First-principles data

Calculations on Li2ZnSiO4 in Cmc2_1 with r²SCAN yield a crystallographic density Dx of 3.52 g cm⁻³, an E_compound − E_competing phases of 14 meV atom⁻¹ and an E_coh of 5.07 eV/atom.

With r²SCAN, we obtain for SrAgO2 in P4/mmm an E_f of -1.66 eV/atom.

With HSEsol, we obtain for Cs2NaTlF6 in Fm-3m a computed band gap Eg of 5.79 eV.

With GGA-PBE, we obtain for LiLa2FeO6 in P2_1/c a net magnetic moment μ of 0.00 μB per atom.

With r²SCAN, we obtain for K3CoO2 in P4_2/mnm an E_f of -1.20 eV/atom.

Experiment gives CuF2 (P21/c) a volume of 11.57 Å³/atom (diffraction). Calculations on monoclinic CuF2 in P2_1/c with r²SCAN+D4 yield an atomic volume of 11.4 Å^3/atom.

With r²SCAN, we obtain for MnPtO4 in Fdd2 a ferromagnetic stabilization energy relative to the lowest competing magnetic order of -19 meV per magnetic atom.

With r²SCAN, we obtain for LiTcO4 in Fd-3m a net magnetic moment μ of 0.00 μB per atom.

With r²SCAN, we obtain for K2RuBr6 in P2_1/c (remark: the magnetic order is undecided) a largest atomic magnetic moment of 1.44 Bohr magnetons, a saturation magnetisation μ_0M_s of 0.08 T and a ferromagnetic stabilization energy relative to the lowest competing magnetic order of 0.0 meV per magnetic atom.

Calculations on CsTl2GaF6 in Cm with HSE yield a computed lowest direct bandgap of 5.76 eV, a crystallographic density Dx of 6.16 g cm⁻³ and an E_compound − E_competing phases of 5 meV atom⁻¹.

Calculations on Li2ReO3 in C2/c with r²SCAN yield a crystallographic density Dx of 8.22 g cm⁻³, an E_compound − E_competing phases of 57 meV atom⁻¹ and an E_coh of 5.11 eV/atom.

In experiments on ScN (Fm-3m), the formation enthalpy is -1.474 eV/atom (single crystal, 298 K). Calculations on rock-salt ScN in Fm-3m with GGA-PBE yield an E_f of -1.90 eV/atom.

Calculations on KNaMoO4 in P3 with r²SCAN yield a computed band gap Eg of 4.91 eV.

Calculations on KTl2Cl6 in Fd-3m with r²SCAN+rVV10 yield a computed band gap Eg of 0.00 eV.

Calculations on KRuO3 in R-3 with r²SCAN yield a crystallographic density Dx of 4.29 g cm⁻³, an E_compound − E_competing phases of 13 meV atom⁻¹ and an E_coh of 4.53 eV/atom.

Calculations on KPbLuF6 in P-6 with GGA-PBE yield an E_f of -3.18 eV/atom.

Calculations on ZrP in Fm-3m (no spin) with r²SCAN yield a shear modulus μ of 84 GPa and a Young's modulus E of 210 GPa.

With r²SCAN, we obtain for Ce2Ni2Sn7As9 in P-3m1 an E_f of -0.39 eV/atom.

Measurements on Ca4SmO(BO3)3 (Cm) find a volume of 12.70 Å³/atom (diffraction). Calculations on Ca4SmO(BO3)3 in Cm with GGA-PBE yield an atomic volume of 12.9 Å^3/atom.

With r²SCAN, we obtain for Ta4Re2AlGe in P4/mmm (spin-restricted) an E_f of -0.04 eV/atom.

With r²SCAN, we obtain for ZnNi2TeO6 in R3 a crystallographic density Dx of 6.42 g cm⁻³, an E_compound − E_competing phases of 1 meV atom⁻¹ and an E_coh of 4.28 eV/atom.

With r²SCAN+U, we obtain for LiMnVO4 in Imma a crystallographic density Dx of 3.98 g cm⁻³ and an E_compound − E_competing phases of 15 meV atom⁻¹.

With GGA-PBE, we obtain for Y2UTe6 in Immm an E_f of -0.92 eV/atom.

With r²SCAN, we obtain for WCo in P4/mmm a magnetisation μ_0M computed with the r²SCAN functional of 0.00 T.